DFT results

crystal; space group; case; lab value; theory; remark; result
loss of H⁻ from PH2(NH2) on gas-phase electron attachment to leave neutral PH(NH2); -; -; -; r²SCAN-D4//ωB97X-D3(BJ); "not checked against measurements; a structure keeps a stray imaginary mode"; thermochemical threshold energy at 0 K 2.34 eV
monoclinic HfO2(010) between TiN(001) electrodes; -; "O atom (bonded to 2 Hf at 1.97 to 2.01 Å with an angle of 140°; 4.3 Å into the monoclinic HfO2(010) from the electrode's outer plane) in a stack"; -; r²SCAN ΔSCF; "atoms' shifts narrowly missed their lab check; one small model of the interface; the stack has a lower, rebuilt form; the oxide's binding energies are probably too high"; core-level O 1s binding energy (from the Fermi level, calibrated to one measured line) 530.94 eV
amorphous In-Ga-Zn-O (In:Ga:Zn = 1:1:4); -; "O atom (bonded to 2 In and 2 Zn; 3.92 Å from the defect) at an O vacancy holding one H (charge -1; as H on metal; the missing O was bonded to 1 In, 1 Ga and 2 Zn; nearest metals Zn at 1.6 Å, In at 1.6 Å, Zn at 2.1 Å, Zn at 2.4 Å and Ga at 2.9 Å)"; -; LAK on r²SCAN geometries; "such values missed their lab check; a learned potential made the glass; it may ionize in a larger cell; metals trap two of the electrons, and in HSE06 such forms are almost never as stable as charge +1"; quadrupole coupling C_Q of ¹⁷O -3.95 MHz
the reaction CH3F* → CH3* + F* on Al/Ni-terminated NiAl(110); -; -; -; harmonic transition-state theory on rev-vdW-DF2; this method missed its lab check on barriers; "log10 of the forward rate constant in s⁻¹ (200 °C) 6.3; log10 of the forward rate constant in s⁻¹ (300 °C) 7.5; log10 of the forward rate constant in s⁻¹ (400 °C) 8.4; log10 of the backward rate constant in s⁻¹ (300 °C, per site at unit coverages) -1.6; log10 of the reaction probability per collision from the gas (300 °C) -5.1"
non-crystalline Al2SiO5; -; one H2O molecule; -; r²SCAN+rVV10; "not checked against measurements; a learned potential made the glass; for the intact gas, which may also react with the glass"; "solution energy at the lowest site (from the free gas, negative if bound, median over 5 cells) -1.26 eV; solution energy at the lowest site with zero-point energy (from the free gas, negative if bound, median over 5 cells) -1.14 eV"
the gas-phase dissociative electron attachment e⁻ + TiCpBr → TiCp + Br⁻; -; -; -; ωB97M-V//ωB97X-D3(BJ); "not checked against measurements; a ground state's spin is unsure"; thermochemical threshold energy at 0 K 1.62 eV
gas-phase reaction SeHF → Se + HF; -; -; -; PBE0-D3(BJ); not checked against measurements; "reaction enthalpy at 298 K 75.5 kJ/mol; reaction entropy at 298 K and 1 bar 98 J/(mol K)"
bare W(110) versus methylated amorphous SiO2 (a model of SiOCH), with 2.8 Si-CH3 and 1.4 OH per nm²; -; "initial uptake of bis(ethylcyclopentadienyl)ruthenium after the inhibitor (dimethylamino)trimethylsilane (100 Pa; a layer with a one-molecule gap in each cell wherever it stays, which leaves SiOCH with none), precursor at 10 Pa"; -; transition-state theory on rev-vdW-DF2//r²SCAN+rVV10 (no better than guessing on published processes); "this method missed its lab check on sticking probabilities; first steps on ideal surfaces, not a film's selectivity; one patch of a glass that a learned potential made; the slab may have a lower form; this approach missed its lab check on selectivity; uptake on SiOCH may be too high; uptake on W(110) may be too high"; "log10 of the uptake rate on W(110) over that on SiOCH (250 °C) 17.8; log10 of the uptake rate on W(110) over that on SiOCH (350 °C) 15.0"
adsorbate-free Pt(111); -; etch step HCl(g) → Cl (on 3 Pt) + H (on 1 Pt) (HCl breaking its H-Cl bond), 1.07 nm² cell; -; r²SCAN+rVV10; "not checked against measurements; no saddle was found"; activation barrier (from the start of the path) 0.00 eV
amorphous Ga-Zn mixed oxide with a molar Ga-to-Zn ratio of 1:5; -; "Zn atom (neighbours O at 1.94, 1.96 and 1.99 Å; H at 1.75 Å; nearest metal Zn at 2.77 Å; 1.75 Å from the defect) at interstitial H (charge 0; as H on metal; nearest metals Zn at 1.7 Å, Zn at 1.7 Å, Zn at 2.4 Å, Ga at 3.0 Å and Ga at 3.3 Å)"; -; HSE06 on r²SCAN geometries; "a learned potential made the glass; this form is never the stable one in HSE06"; "net s spin on the atom (in its PAW sphere) -0.003 electrons; net p spin on the atom (in its PAW sphere) 0.020 electrons; net d spin on the atom (in its PAW sphere) 0.039 electrons"
gas-phase ligand exchange Nb((CH3)3CN)(N(CH3)2)3 + BH3 → NbH((CH3)3CN)(N(CH3)2)2 + BH2N(CH3)2; -; -; -; PW6B95-D3(BJ)//ωB97X-D3(BJ); not checked against measurements; transition-state enthalpy at 298 K (relative to the separated reactants, singlet path, step 2 of 2) -96.6 kJ/mol
Al8Mo3; C2/m; Cl on Al's site, the 4i Al site whose nearest neighbor is Al at 2.68 Å, cell with β = 101°; -; RPBE; "not checked against measurements; may not be converged with the cell's size"; "formation energy relative to that of Cl's most stable site (extreme Al-rich limit, where a native defect costs no energy) 2.43 eV; formation energy relative to that of Cl's most stable site (extreme Mo-rich limit, where a native defect costs no energy) 0.06 eV; formation energy relative to that of Cl's most stable site (chemical potentials midway between their two extremes) 0.80 eV"
C14 Os2Sc; -; -; a = 5.179, c = 8.484 Å (hexagonal Laves C14, MgZn2-type, 300 K, powder XRD); RPBE; -; "lattice constant a 5.2374 Å; lattice constant c 8.5956 Å"
monoclinic ZrHfO4; Pc, #7; Cu dopant on a Hf site, polar orthorhombic phase, Hf and Zr in alternate (001) planes, charge +1, spin 2, about C1 symmetry, nucleus: O with 1 Cu at 2.04 Å, 1 Zr at 2.38 Å and 1 Hf at 2.39 Å, 2.04 Å from the atom with the most spin, mean of 2 alike; -; PBEsol on HSE06 geometries; "this charge is never the stable one; a lower, rearranged state exists; not a gapped ground state in this method"; "isotropic ¹⁷O hyperfine coupling a -15.8 MHz; axial ¹⁷O hyperfine coupling b (A∥ = a + 2b) -18.0 MHz; quadrupole coupling eQVzz/h of ¹⁷O -6.70 MHz; net spin on the atom (in its Voronoi cell) 0.779 electrons"
gas-phase dissociation Hf(MeCp)(NMe2)3 → Hf(MeCp)(NMe2)2 + NMe2; -; -; -; B2GP-PLYP-D3(BJ)//ωB97X-D3(BJ); not checked against measurements; bond dissociation energy at 0 K 4.00 eV
otherwise H-covered AlN(0001)-2×2 with N adatoms; -; reaction NH2* + H* → NH3(g) (recombinative desorption) at an adatom and the nearest rest atom (N-H and Al-NH2), 1.00 nm² cell; -; rev-vdW-DF2//r²SCAN+rVV10; not checked against measurements; "reaction energy (to the separated products) 3.52 eV; reaction energy (to the adsorbed products, before desorption) 1.79 eV; desorption energy of the gaseous product 1.73 eV"
interstitial O2 molecule in a-InZnO with In:Zn = 1:1; -; at a site beside a void where it rests at charge 0 as a triplet O2 molecule, with O bonded to Zn at 2.39 Å, and O bonded to Zn at 2.46 Å; -; r2SCAN; "a learned potential made the glass; not checked against measurements, and a related check on crystals missed; one site in one model"; transition level below conduction band (0/-1) 0.31 eV
isolated neutral P–Mn diatomic system; -; lowest electronic state found, classical scattering by the repulsive part of the potential, by centre-of-mass energy; -; scalar-relativistic ωB97M-V; not checked against measurements; "momentum-transfer cross section (at 100 eV) 2.99 Å²; momentum-transfer cross section (at 300 eV) 1.80 Å²; momentum-transfer cross section (at 1000 eV) 0.870 Å²; momentum-transfer cross section (at 3000 eV) 0.395 Å²"
a free-standing (01-12) film of 7 cation layers cut from α (corundum, R-3c) Ga2O3; -; indexed on a 5.0 × 5.0 × 13.4 Å cell, bare; -; LDA on r²SCAN+rVV10 geometries; not checked against measurements; "surface energy (mean of both faces) 1.80 J/m2; energy relative to the bulk β (C2/m) phase 420.4 meV per cation; energy of the crystal that it was cut from relative to the bulk β (C2/m) phase -6.1 meV per cation; magnitude of the difference between its faces' vacuum levels 1.20 eV"
hexagonal SiC; P63mc, #186; PKA on the Si sublattice, 4H polytype, on one of the polytype's inequivalent sites, bonded to 4 C, 192-atom cell at 0 K, kicked along [0.71 0.07 -0.78 1], 22° from pointing at a bonded neighbour, on a line that passes 0.7 Å from the C atom 1.8 Å ahead, one trajectory after a recoil of 67.5 eV; -; r²SCAN molecular dynamics; -; "potential energy over the perfect crystal's (at 3.67 fs) 12.66 eV; potential energy over the perfect crystal's (at 5.32 fs) 19.64 eV; potential energy over the perfect crystal's (at 7.17 fs) 15.87 eV; potential energy over the perfect crystal's (at 11.22 fs) 19.91 eV; potential energy over the perfect crystal's (at 16.64 fs) 31.59 eV; potential energy over the perfect crystal's (at 24.56 fs) 35.20 eV"
a-Ta2O5 surface (4.7 OH·nm⁻²) after conversion of Mo(CO)6 to Mo(CO)5* with CO evolution; -; reaction Mo(CO)5* + H2 → Mo(CO)4(H2)* + CO, 1.27 nm² cell; -; HSE06-D3(BJ)//r²SCAN+rVV10; "not checked against measurements; one patch of a glass that a learned potential made; the reference surface relaxed to a lower form; the slab has a lower form"; "reaction energy (from the separated reactants to the adsorbed products) 0.56 eV; reaction energy (from the separated reactants to the separated products) 0.81 eV; desorption energy of the gaseous product 0.25 eV"
wet-etch step in which HF(aq) cleaves the Ga-O bond of Ga(OH)2(H2O)-OSn(OH)3 (a cluster standing in for IGZO, ITO or another oxide of In, Ga, Zn or Sn); -; 3 further explicit waters, etchant at 1 mol/L, a path on which the metal first binds the new group; -; LC-ωPBE-D3(BJ)/SMD//B3LYP-D4; "this method missed its lab check; the metal has fewer neighbors than in many solids, so may react far more easily than its film; the metal may hold too few waters; ωB97M-V's barriers on metals are below measured ones; forms with a further bridge, which can be much lower, were left out"; "Gibbs energy barrier at 25 °C (largest rise from the reactants or any minimum reached first) 49.3 kJ/mol; log10 of the Eyring rate per bond in s⁻¹ (25 °C, 1 mol/L of etchant) 4.2"
aqueous conversion of [TiO(H3PO4)(H2O)4]²⁺ (distorted octahedral, singlet, ligand bound by 1 phosphoryl O, protonated at phosphoryl O ×3) to [TiO(H3PO4)(H2O)5]²⁺ (pentagonal bipyramidal, singlet, ligand bound by 1 phosphoryl O, protonated at phosphoryl O ×3); -; "balanced by liquid water; ligand, in any protonation state: phosphate"; -; ωB97M-V/SMD//B3LYP-D4 with no outer waters; not checked against measurements; standard Gibbs energy change at 25 °C 23.5 kJ/mol
clean (110) surface of molybdenum; -; "surface Mo atom (bonded to 10 Mo, and to Al of the adsorbate; level with the adsorbate-free surface's top heavy atom; one of 2 alike) beside the adsorbed product of the step AlMe2* → AlMe* + Me* (earlier: AlMe3 monomer dissociates at its bond to Me), coverage 0.89 per nm²"; -; PBEsol ΔSCF on r²SCAN+rVV10 geometries; "its lab check passed, but had no case like this; the product may have lower forms"; "core-level Mo 3d5/2 binding energy (from the Fermi level, calibrated to one measured line) 227.53 eV; core-level Mo 3d5/2 binding-energy shift (relative to the substrate's own line) -0.37 eV"